DFT results

| Compound | Space group | Case | Functional | Remark | Highest zone-center phonon frequency [cm⁻¹] | experiment |
|---|---|---|---|---|---|---|
| CuHg₂InS₄ | Pmn2₁ | - | DFT (PBEsol) | without LO-TO splitting | 315 | - |
| Mn₆FeInO₂ | Fm3̄m | - | PET-OMat-S (machine-learned potential) | without LO-TO splitting | 342 | - |
| PbSnZnS3 | I4mm | - | SevenNet-0 (machine-learned potential) | without LO-TO splitting | 279 | - |
| Sc₂AgCu₂ | I4/mmm | - | PET-MAD-S 1.6 (machine-learned potential) | without LO-TO splitting | 235 | - |
| IrMn3Ag2 | Pm | - | PET-OMat-S (machine-learned potential) | doubtful; without LO-TO splitting | 211 | - |
| H₄CrNBr₃ | P6₃ | - | PET-OMat-S (machine-learned potential) | without LO-TO splitting | 3315 | - |
| MgLa₂HfO₆ | R3̄ | - | DFT (PBEsol) | without LO-TO splitting | 715 | - |
| Ca4PdCuZn2 | P-6m2 | - | r²SCAN+D3(BJ) | without LO-TO splitting | 229 | - |
| GeSi5 | P-3m1 | -2% uniaxial strain along [0001] | DFT (PBEsol) | without LO-TO splitting | 513 | - |
| V₇Rh | Im3̄m | - | hybrid DFT (HSE06) | without LO-TO splitting | 304 | - |
| W₂Nb₂CN | P3m1 | - | MACE-MPA-0 (machine-learned potential) | without LO-TO splitting | 586 | - |
| Al₅PtPd₂ | I4/mmm | - | hybrid DFT (HSE06) | without LO-TO splitting | 358 | - |
| Lu₂AsO₂ | I4/mmm | - | DFT (PBEsol) | without LO-TO splitting | 600 | - |
| B1 TaC | - | -0.8% biaxial strain in the (001) plane | DFT (r2SCAN) | without LO-TO splitting | 562 | - |
| CoCu₃In₄ | P4/mmm | - | MACE-MPA-0 (machine-learned potential) | doubtful: it relaxed to a cell whose proportions differ from the given one's by over 8%; without LO-TO splitting | 156 | - |
| Ge₃SnSe₂Te₂ | P4mm | - | PET-OMat-S (machine-learned potential) | without LO-TO splitting | 184 | - |
| HfZr₂C₂ | Immm | - | hybrid DFT (HSE06) | without LO-TO splitting | 612 | - |
| BaEr₂PdO₅ | Immm | - | PET-OMat-S (machine-learned potential) | without LO-TO splitting | 826 | - |
| Ru7Si2O12 | C2/c | on the lattice of Fe7Si2O12 | MACE-MPA-0 (machine-learned potential) | without LO-TO splitting | 701 | - |
| Ti₂AlSi₂ | Immm | - | MACE-MPA-0 (machine-learned potential) | without LO-TO splitting | 470 | - |
| Ru3Cd7 | Im-3m | - | SevenNet-0 (machine-learned potential) | without LO-TO splitting | 252 | - |
| 3R-CuInO₂ | - | -1.5% uniaxial strain along [1-100], other dimensions held | DFT (LDA) | without LO-TO splitting | 687 | unstrained CuInO2 (3-layer polytype, R-3m): highest zone-centre phonon = 678 cm⁻¹ (powder, Raman) |
| PtAg₆ | I4/mmm | - | DFT (PBEsol) | without LO-TO splitting | 184 | - |
| K₂NbBr₂I₄ | I4/mmm | - | DFT (PBEsol) | without LO-TO splitting | 252 | - |